{"compound": "D022 vanadium trialuminide", "system": "uniaxial strain ∥ [100]: +1.6%", "method": "MACE-MPA-0 (machine-learned potential)", "lowest optical phonon frequency at Γ (imaginary shown as negative) [cm^-1]": 193.5}
{"compound": "CdPb3S2Se2", "space_group": "Pmm2", "system": "in the unit cell of MgPb3S2Se2", "method": "HISS", "theoretical minimum direct energy gap [eV]": 0.706}
{"compound": "ordered Hf0.5Zr0.5N", "space_group": "Pmma", "method": "r²SCAN+SOC", "ΔE_f [eV/atom]": -1.9}
{"compound": "VSe2 (vanadium(IV) selenide)", "space_group": "R3m", "method": "rVV10", "lowest optical phonon frequency at Γ (imaginary shown as negative) [cm^-1]": 117.3}
{"compound": "B4AsN3", "space_group": "P-43m", "method": "HSE06", "theoretical band gap [eV]": 1.6}
{"compound": "BeZn2CdTe4", "space_group": "Pm", "method": "HSE06", "ΔE_f [eV/atom]": -0.6}
{"compound": "LaBiAl2O6", "space_group": "Imm2", "system": "uniaxial strain ∥ [100]: +3%", "method": "HSE06", "lattice parameter a [Å]": 5.526, "lattice parameter b [Å]": 7.442, "cell parameter along the c axis [Å]": 5.420, "density [g cm⁻³]": 7.417, "mean NN distance [Å]": 1.975, "minimum first-shell distance around Bi [Å]": 2.338}
{"compound": "GaAlNSb", "space_group": "Pmc21", "method": "PET-OMAD-S (machine-learned potential)", "remark": "without LO-TO splitting", "highest phonon wavenumber at q = 0 (without LO–TO splitting) [cm^-1]": 705}
{"compound": "Ca4ScGa5O13", "space_group": "I-4", "method": "PBEsol", "maximum zone-centre vibrational frequency of the computational cell [cm^-1]": 738.0, "Poisson's ratio from the Hill-averaged bulk and shear moduli": 0.339}
{"compound": "Ga2Al2N3As", "space_group": "Cmm2", "method": "MACE-MPA-0 (machine-learned potential)", "ΔE_f [eV/atom]": -0.5}
{"compound": "KBrF2", "space_group": "P6_3/mmc", "method": "r²SCAN+D3(BJ)", "volume per atom [Å³/atom]": 23}
{"compound": "TiPt2Se4Te2", "space_group": "P-3m1", "method": "r²SCAN+rVV10", "lowest optical phonon frequency at Γ (imaginary shown as negative) [cm^-1]": 26.35}
{"compound": "TiPt2Al", "space_group": "Fm-3m", "method": "PBEsol+DMFT", "maximum dynamically screened moment of a d shell in the paramagnetic state [μ_B]": 0.165, "instantaneous d-shell moment (maximum over sites) [μ_B]": 1.542, "ratio of the quasiparticle effective mass to the band mass": 1.112}
{"compound": "Ba2Ca6ZnAg3", "space_group": "I4mm", "method": "PET-OMAD-S (machine-learned potential)", "bulk modulus K [GPa]": 23}
{"compound": "TiPt2S2Se4", "space_group": "P3m1", "system": "-0.5% biaxial strain in the (0001) plane", "method": "LDA", "density of states within about 0.2 eV of the Fermi energy [states/eV per atom]": 0.289, "E_strained − E_unstrained [meV per atom]": 0.489, "mean in-plane stress (negative in compression) [GPa]": -0.868}
{"compound": "Pb7SnTe8", "space_group": "Fm-3m", "method": "r²SCAN0", "theoretical band gap [eV]": 1.5}
{"compound": "VW2CN2", "space_group": "Amm2", "method": "r2SCAN", "electron-phonon coupling parameter": 0.389, "electronic mean free path at T = 300 K [nm]": 7.485}
{"compound": "RbScPH", "space_group": "P63mc", "method": "HSE06", "theoretical band gap [eV]": 2.9}
{"compound": "BeS (beryllium sulphide)", "space_group": "P4_2/mnm", "expt.": "BeS (F-43m): band gap = 5.5 eV", "method": "HSE06", "theoretical band gap [eV]": 4.3}
{"compound": "ordered In0.5Al0.5Sb", "space_group": "P3m1", "method": "HSE06", "theoretical band gap [eV]": 1.1}
{"compound": "GaAl5SbAs5", "space_group": "P3m1", "method": "PBEsol", "volume per atom [Å³/atom]": 24}
{"compound": "Mg2LaHgP3", "space_group": "P6_3/mmc", "system": "uniaxial strain ∥ [11-20]: -1.2%", "method": "CHGNet 0.3.0 (machine-learned potential)", "lowest optical phonon frequency at Γ (imaginary shown as negative) [cm^-1]": 19.66}
{"compound": "Au3Zn2Al", "space_group": "Cmmm", "method": "r2SCAN", "density of states within about 0.2 eV of the Fermi energy [states/eV per atom]": 0.209}
{"compound": "c-boron nitride", "expt.": "BN (hexagonal (layered), P63/mmc): smallest direct gap = 6.42 eV (film, 300 K, photocurrent excitation spectroscopy)", "method": "GFN1-xTB (tight binding)", "theoretical minimum direct energy gap [eV]": 9.876}
{"compound": "Zr2Sn", "space_group": "I4/mmm", "method": "r2SCAN", "ΔE_f [eV/atom]": -0.5}
{"compound": "BaSr3Mg2As3P", "space_group": "Cm", "method": "PBEsol", "directional harmonic mean hole mass ⟨1/m_h*⟩⁻¹ [m_0]": 0.403, "maximum zone-centre vibrational frequency of the computational cell [cm^-1]": 296.1, "energy of mixing ΔE_mix (reference states: BaSr3Mg2As4 and BaSr3Mg2P4, both in space group Cm) [meV per atom]": -3.020}
{"compound": "AgNiSn", "space_group": "P4/nmm", "method": "PBEsol", "ρ_0 × λ (∥ c) [10⁻¹⁶ Ω m²]": 12.88}
{"compound": "ordered Mg0.5Zn0.5Te", "space_group": "I-42d", "system": "(110) plane strained biaxially by +1%", "method": "r2SCAN", "theoretical minimum direct energy gap [eV]": 2.298}
{"compound": "Ta5W3", "space_group": "Cmmm", "method": "PET-MAD-S 1.6 (machine-learned potential)", "volume per atom [Å³/atom]": 17}
{"compound": "PSeBr", "space_group": "R3m", "method": "r²SCAN+D3(BJ)", "remark": "without LO-TO splitting", "highest phonon wavenumber at q = 0 (without LO–TO splitting) [cm^-1]": 371}
{"compound": "CdAs2 (cadmium diarsenide)", "space_group": "I4_122", "system": "uniaxial strain ∥ [110]: -0.75%", "method": "TM", "volume per atom [Å³/atom]": 24}
{"compound": "Ru2Ge3", "space_group": "P-4c2", "system": "P = 3 GPa", "expt.": "Ru2Ge3 (P-4c2) at ambient pressure: volume = 14.76 Å³/atom (diffraction)", "method": "r2SCAN", "volume per atom [Å³/atom]": 15}